DFT results

MACE-MPA-0 (machine-learned potential) predicts that kotulskite (PdTe) (P63/mmc) has an average volume per atom of 22.4 A^3/atom. Experiment gives it a volume of 21.17 Å³/atom (diffraction).
DFT (PBEsol) predicts that Nb2CAs MAX phase (P63/mmc) has an average volume per atom of 14.0 A^3/atom.
RPBE predicts that Ca1 Li2 O4 Pb1 (I4̄2m) has an average volume per atom of 13.9 A^3/atom.
PET-OMAD-S (machine-learned potential) gives C1 Hf2 N2 Nb1 (P3m1) an average volume per atom of 11.4 A^3/atom.
PET-OMat-S (machine-learned potential) gives O3-NaRhO₂ (biaxially strained by -3% in the (0001) plane) an average volume per atom of 10.7 A^3/atom. In experiments on unstrained NaRhO2 (R-3m), the volume is 10.75 Å³/atom (diffraction).
DFT (PBE) predicts that alpha-ThSi2-type lanthanum disilicide (I4₁/amd) has an average volume per atom of 21.8 A^3/atom.
DFT (PBEsol) gives cubic plumbous fluoride (under 10 GPa) an average volume per atom of 15.4 A^3/atom. As measured, PbF2 (Fm-3m) at ambient pressure has a volume of 17.38 Å³/atom (diffraction).
DFT-LDA gives CaPt5 (P6/mmm) an average volume per atom of 17.4 A^3/atom.
PW91 gives α-Zr (P63/mmc) an average volume per atom of 23.3 A^3/atom. Experimentally, it has a volume of 23.28 Å³/atom (diffraction).
DFT (PBE) gives WMoAgAl5 (P4/mmm) an average volume per atom of 15.6 A^3/atom.
MACE-MPA-0 (machine-learned potential) predicts that Pt2Al3 (P-3m1) (+1.5% biaxial strain in the (0001) plane) has an average volume per atom of 16.5 A^3/atom.
DFT (PBEsol) gives zinc-blende aluminum monophosphide (F4̄3m) (+2% [111] uniaxial strain) an average volume per atom of 20.7 A^3/atom.
DFT (PBEsol) predicts that vanadium metal (V) (Im3̄m) (under 12 GPa) has an average volume per atom of 12.3 A^3/atom. In the lab, V (Im-3m) at ambient pressure shows a volume of 13.86 Å³/atom (diffraction).
r2SCAN meta-GGA predicts that Mo1 Nb1 Rh1 Ti1 (F4̄3m) has an average volume per atom of 15.7 A^3/atom.
DFT (PBEsol) predicts that gamma-vanadium dihydride (Fm3̄m) has an average volume per atom of 6.0 A^3/atom. In experiments on it, the volume is 6.49 Å³/atom (diffraction).
PET-OMat-S (machine-learned potential) predicts that Al1 B1 N1 P1 (P3m1) (-1% [112̄0] uniaxial strain) has an average volume per atom of 11.6 A^3/atom.